DFT results

Within GW (G₀W₀@r2SCAN), CsNbF6 (space group R-3) is found to have a calculated bandgap energy of 9.99 eV. CaGe2Li (space group Pnma, #62) was studied in r²SCAN, where its calculated bandgap energy equals 0.00 eV. Within r2SCAN+rVV10, Zr5Sn3 (space group P63/mcm) is found to have a calculated bandgap energy of 0.00 eV. As measured, Zr5Sn3 (P63/mcm) has a band gap of 0 eV (a metal, no gap). orthorhombic CsCu5S3 was studied in r2SCAN+rVV10, where its calculated bandgap energy equals 0.50 eV. In experiments on CsCu5S3 (Pmma), the band gap is 1.41 eV (UV-vis diffuse reflectance).